First-principles data

With r²SCAN+rVV10, we obtain for Rb2Hg3Te4 (space group P42/mcm) a net magnetic moment of 0.00 μB/atom.
Calculations on Tl2LuYO4 (space group P2/m) with HSE06+D3 yield a formation energy of -2.51 eV/atom.
With r²SCAN+rVV10, we obtain for FeTa2Se6 (space group P-31m) a density of 7.33 g/cm³, an energy above competing phases of 33 meV/atom and a cohesive energy of 4.91 eV/atom.
Calculations on SbSeI (antimony selenoiodide) (space group Pnma) with optB86b-vdW yield a volume of 33.8 Å³/atom. Experimentally, it has a volume of 31.15 Å³/atom (diffraction).
With DFT (r2SCAN), we obtain for MgCuAs (space group Cmmm) a formation energy of -0.35 eV/atom.
With DFT (r2SCAN), we obtain for Na3Cu2OsO6 (space group C2/m) a volume of 10.8 Å³/atom.
Calculations on CuB9N9I (space group P3) with hybrid DFT (HSE06) yield a calculated least direct gap of 3.13 eV.
Calculations on Hf4CuSi2 (space group Cmmm) with DFT (r2SCAN) yield a volume of 17.2 Å³/atom.
With hybrid DFT (HSE06), we obtain for K2AgSb (space group Cmcm) a calculated band gap of 1.69 eV.
Calculations on BaEuMg2Ag2 (space group Pmn21) with DFT (PBE) yield a largest atomic moment of 6.86 μB, a magnetisation of 0.00 T, a size of the spin polarisation at Fermi level of 0.0 % and a lead of parallel spins over the best other order of -2 meV per magnetic atom.
With r²SCAN+rVV10, we obtain for Ta3NbB4S2 (space group P3m1) a density of 9.31 g/cm³, a cohesive energy of 7.07 eV/atom and a states at Fermi level of 0.34 per eV per atom.
Calculations on Li4YNiSi3 (space group P4/nmm) with DFT (PBE) yield a formation energy of -0.47 eV/atom.
With DFT (r2SCAN), we obtain for AcCmO3 (space group Pnma) a largest atomic moment of 6.35 μB, a magnetisation of 0.00 T and a lead of parallel spins over the best other order of -10 meV per magnetic atom.
Calculations on CaMo2N2 (space group R-3m) with DFT (r2SCAN) yield a volume of 12.4 Å³/atom.
With r²SCAN+rVV10, we obtain for ReH3CO3 (space group Pmn21) a density of 4.31 g/cm³, an energy above competing phases of 266 meV/atom and a cohesive energy of 4.72 eV/atom.
Calculations on CsMnCl4 (space group R-3) with PBE+U yield a density of 2.75 g/cm³.
Calculations on RbNa2SbS4 (space group I-42m) with DFT (PBE) yield a shear modulus of 8.8 GPa and a Young's modulus of 23 GPa.
With DFT (r2SCAN), we obtain for Sr2As2O3Se2 (space group C2) a density of 4.41 g/cm³ and a cohesive energy of 4.34 eV/atom.
Calculations on Cs2NbSeBr5 (space group I4mm) with hybrid DFT (HSE06) yield a calculated least direct gap of 2.25 eV.
Calculations on pyrite-type platinum diphosphide (space group Pa-3) with HSEsol yield a calculated band gap of 1.85 eV.
With r²SCAN+U, we obtain for Ni6Sb2O11 (space group P-1) a volume of 11.0 Å³/atom.
Calculations on SrCa2BN3 (space group P4/mmm) with DFT (r2SCAN) yield a formation energy of -1.17 eV/atom.
Calculations on Ba5Nb2O9(O2) (space group C2) with DFT (r2SCAN) yield a volume of 15.7 Å³/atom.
Calculations on Pb2PdF6 (space group Cmce) with DFT (r2SCAN) yield a net magnetic moment of 0.00 μB/atom.